## Mg$_{2}$V$_{2}$O$_{7}$ (space group C2/m)
HSE06 results
a-axis length: 6.437 Å
b lattice parameter: 8.592 Å
c-axis lattice parameter: 4.923 Å

## Cs2RbScF6 (space group Fm-3m), (110) surface, 13.2 Å film
HSE06 results
E$_{surf}$: 0.26 J m⁻²

## MgNd$_{2}$Ni$_{2}$ (space group P4/mbm)
PBEsol results
heat of formation: -0.24 eV per atom

## ZrSnS$_{4}$ (space group C2/c), two-dimensional crystal, layer number N = 1
HSE06+D3 results
mean distance to the closest neighbouring atom: 2.525 Å
vertical height h between the lowest and highest atoms: 2.920 Å
a-axis length: 6.331 Å
b lattice parameter: 7.375 Å

## FeSi, (110) film, about 14 Å thick, with Os for the outermost Fe
r2SCAN results
E$_{vac}$ − E$_{F}$: 4.80 eV

## HfGe (space group Fm$\bar{3}$m)
PET-OMAD-S (machine-learned potential) results
longitudinal sound speed in the polycrystalline material: 4.327 km/s
polycrystalline shear wave velocity: 2.371 km/s
Debye temperature from elastic constants: 293.4 K

## Cs$_{2}$Rb$_{2}$Ag$_{3}$AuS$_{2}$Se$_{2}$ (space group P1)
HSE06 results
remark: doubtful: the cells may differ in a second way, such as a distortion that only some of them made, so their differences needn't come from the stated change
calculated E$_{g}$: 2.71 eV

## TaWS3Se (space group Cm), sheet, 1 layer
HSEsol results
remark: doubtful
E$_{vac}$ − E$_{F}$: 6.09 eV

## A15 V$_{3}$Co, iridium substituting for vanadium, 1 out of 24
HSE06 results
substitution energy E$_{sub}$: -0.65 eV

## PtNiO$_{2}$ (space group R$\bar{3}$m), (11$\bar{2}$0) slab, film thickness 4.3 Å
r2SCAN results
remark: not the ground state; doubtful: the cell isn't fully relaxed
E$_{vac}$ − E$_{F}$: 4.71 eV

## Hf$_{2}$ZrTaS$_{8}$ (space group Cm), selenium substituting for sulfur (site 6 of 8), 1 out of 16
HSE06+D3(BJ) results
density of electronic states g(E) within roughly 0.4 eV on either side of the Fermi level: 0.212 states/eV per atom

## MgPt$_{4}$Ni$_{3}$Pd (space group Fmm2)
MACE-MPA-0 (machine-learned potential) results
volume: 14.2 A^3/atom

## GdCuCd (space group P$\bar{6}$2m), (10$\bar{1}$0) slab, film thickness 6.4 Å
PBEsol results
E$_{surf}$: 1.39 J m⁻²

## Ag$_{3}$O$_{2}$ (space group R$\bar{3}$m)
AM05 results
density of electronic states g(E) within roughly 0.4 eV on either side of the Fermi level: 0.555 states/eV per atom

## Ba2SrSb2 (space group P-3m1)
r2SCAN results
volume: 43.1 A^3/atom

## CdTe (space group Pnma), (100) slab, film thickness 14.1 Å
HSE06 results
calculated E$_{g}$: 1.42 eV
experiment: bulk CdTe (F-43m): band gap 1.45 eV (bulk)

## Nb2CoSi2 (space group C2/m)
PBEsol results
frequency of the lowest Γ-point optical mode (negative values denote imaginary frequencies): 133.3 cm-1

## Ti$_{2}$Ga (space group I4/mmm), neutral gallium monovacancy, 27-atom cell, Ga-rich growth conditions
r2SCAN results
E$_{f}$: 1.98 eV

## SrAu$_{2}$AgZn$_{2}$ (space group P$\bar{3}$m1), (10$\bar{1}$0) slab, film thickness 15.4 Å
HSE12s results
remark: doubtful: it includes the strain energy of another functional's geometry
E$_{surf}$: 0.93 J m⁻²

## TlNbOBr$_{4}$ (space group C2)
rev-vdW-DF2 results
volume: 27.2 A^3/atom

## Ag$_{3}$O$_{4}$, (010)-cut slab, around 9 angstroms thick, outermost oxygen swapped out for nitrogen
PBEsol results
E$_{vac}$ − E$_{F}$: 5.54 eV

## NaTi$_{2}$Cl$_{6}$ (space group P$\bar{3}$1m), neutral oxygen interstitial defect, cell size N$_{atoms}$ = 27
r2SCAN results
largest displacement magnitude among host-lattice atoms: 1.706 Å

## SrTeH$_{6}$ (space group C2/m)
TASK results
calculated E$_{g}$: 2.43 eV

## Zr$_{6}$Ga$_{2}$P (space group P$\bar{6}$2m)
N12 results
calculated E$_{g}$: 0.00 eV

## orthorhombic perovskite ZnGeO$_{3}$, phosphorus substituting for zinc, 1 out of 8
HSE06 results
remark: doubtful: it includes the strain energy of another functional's geometry
substitution energy E$_{sub}$: 3.69 eV

## Ag3SnSe3 (space group R-3), Ga substituting for Sn, 1 in 4
PET-OMat-S (machine-learned potential) results
substitution energy E$_{sub}$: 0.17 eV

## MgPtAs (space group F$\bar{4}$3m), (110) slab, film thickness 12.8 Å
vdW-DF-cx results
density of electronic states g(E) within roughly 0.2 eV on either side of the Fermi level: 0.431 states/eV per atom

## MgSc4AgZn2 (space group R-3m), Hg substituting for Ag, 25% Hg
r²SCAN-L results
density of electronic states g(E) within roughly 0.4 eV on either side of the Fermi level: 0.870 states/eV per atom

## HfGeO4 (space group P-421m)
rSCAN results
remark: doubtful: it includes the strain energy of another functional's geometry
heat of formation: -2.81 eV per atom

## α-cristobalite SiO$_{2}$ (space group P4$_{1}$2$_{1}$2), (001) slab, film thickness 12.3 Å
SCAN results
calculated direct band gap: 4.335 eV
experiment: bulk SiO2 (P42/mnm): optical gap 8.75 eV (single crystal, 290 K, optical absorption threshold)

## Bi$_{3}$Sb$_{3}$S$_{4}$Te$_{5}$ (space group P1)
HSE06+D3 results
volume: 30.1 A^3/atom

## Ag$_{2}$HgSiSeTe$_{3}$ (space group Cm), (010) slab, film thickness 4.4 Å
HSE06 results
conduction band minimum below the vacuum level: 3.35 eV